Computed values

SnAuCdLi [F4̄3m] by LDA => density of states within about 0.2 eV of the Fermi level 0.239 states/eV per atom, mean Fermi velocity 10.37 10⁵ m/s
AlMnBi₂O₆ [Amm2] by r²SCAN (remark: doubtful) => density of states within about 0.2 eV of the Fermi level 0.079 states/eV per atom, spin polarisation near the Fermi level 99.85 %
rock-salt TiN [Fm3̄m] by PBE => density of states within about 0.2 eV of the Fermi level 0.429 states/eV per atom, mean Fermi velocity 6.955 10⁵ m/s
Mo₃TaN₄ [P2/m], uniaxial [001] strain of +0.75% by r²SCAN => density of states within about 0.2 eV of the Fermi level 0.472 states/eV per atom, energy relative to the unstrained cell 1.223 meV/atom, uniaxial stress, positive in tension 5.149 GPa
NbC [F4̄3m] by PBE => density of states within about 0.2 eV of the Fermi level 0.503 states/eV per atom, mean Fermi velocity 5.275 10⁵ m/s
Si₄CSn₃ [Pm], uniaxial [010] strain of +3% by LDA => density of states within about 0.2 eV of the Fermi level 0.119 states/eV per atom, energy relative to the unstrained cell 4.489 meV/atom, uniaxial stress, positive in tension 2.293 GPa
PbSiSe3 [R3m] by PBE => density of states within about 0.2 eV of the Fermi level 0.230 states/eV per atom
NbRuBa₂O₆ [P4/mmm], -1.5% isotropic strain within the (110) plane by vdW-DF2 => density of states within about 0.2 eV of the Fermi level 0.292 states/eV per atom, spin polarisation near the Fermi level -45.17 %, largest spin moment on one atom 0.805 μB, energy relative to the unstrained cell 6.104 meV/atom, mean in-plane stress, positive in tension -4.567 GPa
YAg [Pm-3m] by SCAN => density of states within about 0.2 eV of the Fermi level 0.574 states/eV per atom, mean Fermi velocity 6.277 10⁵ m/s
Re2SSe3 [Cm] by r²SCAN => density of states within about 0.2 eV of the Fermi level 0.351 states/eV per atom
PdPtCo₆ [P4/mmm] by PBEsol => density of states within about 0.2 eV of the Fermi level 1.159 states/eV per atom, spin polarisation near the Fermi level -72.19 %, largest spin moment on one atom 1.764 μB
fcc Ni, -0.75% isotropic strain within the (001) plane by PBEsol => density of states within about 0.2 eV of the Fermi level 1.688 states/eV per atom, mean Fermi velocity 2.836 10⁵ m/s, spin polarisation near the Fermi level -79.48 %, largest spin moment on one atom 0.716 μB [measured: unstrained Ni (fcc, Fm-3m): ordered moment 0.6 μB (for Ni, 0 K, neutron diffraction)]
LaKSi₄ [Pmmm], +2% isotropic strain within the (100) plane by PBE => density of states within about 0.2 eV of the Fermi level 0.428 states/eV per atom, mean in-plane stress, positive in tension 1.420 GPa
InTe [P63/mmc] by PBE (remark: doubtful) => density of states within about 0.2 eV of the Fermi level 0.543 states/eV per atom, mean Fermi velocity 4.920 10⁵ m/s
SnZnMn₆C₂ [P4/mmm] by PBEsol => density of states within about 0.2 eV of the Fermi level 0.778 states/eV per atom, spin polarisation near the Fermi level -36.72 %, largest spin moment on one atom 1.667 μB
hexagonal NiSe [P63/mmc], -2% biaxial strain in the (0001) plane by PBEsol => density of states within about 0.2 eV of the Fermi level 0.603 states/eV per atom, energy relative to the unstrained cell 8.290 meV/atom, mean in-plane stress, positive in tension -4.419 GPa
IrCaBa₂O₆ [Fm3̄m] by WC (remark: not the ground state; doubtful) => density of states within about 0.2 eV of the Fermi level 0.349 states/eV per atom, spin polarisation near the Fermi level 25.72 %
Cr4GaAlC2 [P-6m2] by LDA => density of states within about 0.2 eV of the Fermi level 0.752 states/eV per atom
ordered PtIn₁.₅Ga₀.₅ [P4̄m2], uniaxial [100] strain of -1% by PBE => density of states within about 0.2 eV of the Fermi level 0.410 states/eV per atom, energy relative to the unstrained cell 0.447 meV/atom, uniaxial stress, positive in tension -0.681 GPa
ordered HfGe₀.₅Si₀.₅Te [P4̄m2], +3% (001) biaxial strain, out-of-plane dimension fixed by PBE (remark: doubtful) => density of states within about 0.2 eV of the Fermi level 0.098 states/eV per atom
TiNbMoSi6 [P2] by r²SCAN => density of states within about 0.2 eV of the Fermi level 0.309 states/eV per atom
PtPdGe₂ [Pmn2₁], in the PdNiGe₂ lattice by LDA (VWN) => density of states within about 0.2 eV of the Fermi level 0.258 states/eV per atom
ordered CoGe₀.₅Si₀.₅ [P2₁/m] by PBEsol => density of states within about 0.2 eV of the Fermi level 0.618 states/eV per atom, spin polarisation near the Fermi level -14.65 %, largest spin moment on one atom 0.272 μB
MoScN₃ [P4mm] by PBE (remark: doubtful) => density of states within about 0.2 eV of the Fermi level 0.050 states/eV per atom
CuCoSbP [P3m1] by LDA => density of states within about 0.2 eV of the Fermi level 0.514 states/eV per atom, mean Fermi velocity 5.183 10⁵ m/s
Pd4GeSi3 [Pm] by WC => density of states within about 0.2 eV of the Fermi level 0.245 states/eV per atom
CuLi₂O₂ [C2/c] by SCAN => density of states within about 0.2 eV of the Fermi level 0.447 states/eV per atom
PdPtMn₂ [Pmmm] by PBE (remark: not the ground state) => density of states within about 0.2 eV of the Fermi level 0.394 states/eV per atom, spin polarisation near the Fermi level -30.69 %, largest spin moment on one atom 3.916 μB [measured: PdPtMn2 (L1_0 (CuAu-I type), Pt/Pd disordered, P4/mmm): ordered moment 4.093 μB (for Mn, 296 K, neutron powder diffraction)]
SnZnTe2 [I4/mcm] by LDA (VWN) => density of states within about 0.2 eV of the Fermi level 0.454 states/eV per atom
Co₄Nb₃Ti [P4/mmm], -2% isotropic strain within the (001) plane by PW91 => density of states within about 0.2 eV of the Fermi level 1.032 states/eV per atom, spin polarisation near the Fermi level 29.08 %, largest spin moment on one atom 1.258 μB
Co₃IrRu₂Ta₂ [C2/m], +1.5% isotropic strain within the (001) plane by PBEsol => density of states within about 0.2 eV of the Fermi level 1.016 states/eV per atom, energy relative to the unstrained cell 10.92 meV/atom, mean in-plane stress, positive in tension 8.659 GPa
VKS₂ [R3m] by PBE => density of states within about 0.2 eV of the Fermi level 1.049 states/eV per atom, mean Fermi velocity 0.750 10⁵ m/s, spin polarisation near the Fermi level 100 %, largest spin moment on one atom 1.851 μB